Computed values

| Formula | Space group | System | Method | Mean atomic volume [Å³ per atom] | measured |
|---|---|---|---|---|---|
| rock-salt SnSe | Fm-3m | +2% biaxial strain in the (001) plane | PET-OMat-S (machine-learned potential) | 28.8 | unstrained SnSe (Fm-3m): volume 27.27 Å³/atom (diffraction) |
| PbSc₂B₂O₇ | #155 | -1% [0001] uniaxial strain | r2SCAN | 16.8 | - |
| V₂MnCoP₂ | #160 | - | PBE | 12.9 | - |
| corundum-type Ga₂O₃ | - | 2 GPa | PBEsol | 9.6 | Ga2O3 (C2/m) at ambient pressure: volume 10.44 Å³/atom (273 K, diffraction) |
| Nb₂MoO₆ | #136 | -1.5% [001] uniaxial strain | PBEsol | 11.3 | - |
| tetragonal BiOBr | P4/nmm | +0.75% uniaxial strain along [100] | MACE-MPA-0+D3(BJ) (machine-learned potential) | 20.7 | unstrained BiOBr (P4/nmm): volume 20.64 Å³/atom (diffraction) |
| Co₅Pt₃Pd₂ | #10 | FM | PBEsol | 12.8 | - |
| CsCl-type TlBr | #221 | - | PBE+SOC | 33.0 | volume 31.52 Å³/atom (diffraction) |